Calculated properties

## CdInAlO$_{4}$ [#160]
MACE-MPA-0 (machine-learned potential) results
lowest optical-branch frequency at the BZ center (negative for an imaginary mode): 71.96 cm⁻¹

## Ti$_{4}$CN$_{2}$ [#139]
SevenNet-0 (machine-learned potential) results
E$_{f}$: -1.4 eV per atom

## BeZnSeTe [#160]
GLLB-SC results
calculated energy gap: 2.1 eV

## La$_{5}$In$_{3}$ [#193]
PBE+D3(BJ) results
remark: doubtful: it relaxed to a cell whose proportions differ from the given one's by over 8%
E$_{f}$: -0.4 eV per atom

## BiSb$_{3}$Te$_{6}$ [#160], -2.4% uniaxial strain along [1-100]
PET-OMat-S+D3(BJ) (machine-learned potential) results
E$_{strained}$ − E$_{unstrained}$: 2.070 meV atom⁻¹
longitudinal stress in uniaxial tension (+) or compression (−): -0.821 GPa

## SrAgAs [#194]
PBE results
volume per atom: 26 Å³/atom
experimental value: volume = 24.55 Å³/atom (diffraction)

## ordered Ge$_{1.5}$Si$_{1.5}$N$_{4}$ [#146], +3% shear strain between [0001] and [11-20]
AM05 results
average electron effective mass: 0.40 m0

## ilmenite-type MnGeO3 [R-3], at 10 GPa
HSE06 results
calculated energy gap: 3.8 eV